First-principles data

Cu3ZnAl2 (Imma) by PET-MAD-S 1.6 (machine-learned potential) => formation energy -0.2 eV/atom
Fe1 Ni4 Zn3 (P4/mmm, no. 123) by GGA-PBEsol => formation energy -0.2 eV/atom
Pb1 S5 Zn4 (I4/mmm, no. 139) by GGA-PBEsol => formation energy -0.4 eV/atom
Al5 Ni2 Ru3 (P2/m, no. 10) by PET-OMat-S (machine-learned potential) => formation energy -0.7 eV/atom
Ni9PdSn2 (P4/mmm) by GGA-PBEsol => formation energy -0.1 eV/atom
Rb2 S1 Sb2 Sc2 (I4/mmm, no. 139) by WC (remark: doubtful: it includes the strain energy of another functional's geometry) => formation energy -1.2 eV/atom
Ag1 Au1 Cd1 S4 Si1 (I4̄, no. 82) by BLYP => formation energy -0.4 eV/atom
Cl1 O4 Rb1 (P4₂/nmc, no. 137) by LDA (remark: doubtful: it includes the strain energy of another functional's geometry) => formation energy -1.0 eV/atom; vs experiment: Cl1 O4 Rb1 (Pnma): formation enthalpy -437.2 kJ/mol (298.15 K, evaluated thermochemical table)
Ba2 Cu1 Li1 O4 (P4/mmm, no. 123) by vdW-DF2 => formation energy -2.2 eV/atom
gallium(II) sulfide (GaS) (Pnnm, no. 58), started as Pnnm by GGA-PBEsol => formation energy -0.6 eV/atom; vs experiment: GaS (hexagonal, P63/mmc): formation enthalpy -209.2 kJ/mol (298 K)
Cu1 Pd2 Sn1 (Fm3̄m, no. 225) by BEEF-vdW => formation energy -0.4 eV/atom
Ge1 Mn16 Pb1 (C2/m, no. 12) by AM05 => formation energy 0.1 eV/atom
Mg2Cu2BiSb (P-4m2) by SevenNet-0 (machine-learned potential) => formation energy -0.2 eV/atom
MnPt7 (Cmmm) by WC (remark: doubtful: it includes the strain energy of another functional's geometry) => formation energy -0.1 eV/atom
Al6 As5 P1 (R3, no. 146) by PET-MAD-S 1.6 (machine-learned potential) => formation energy -0.6 eV/atom
In1 S2 Sc1 (P6₃/mmc, no. 194) by r²SCAN => formation energy -1.5 eV/atom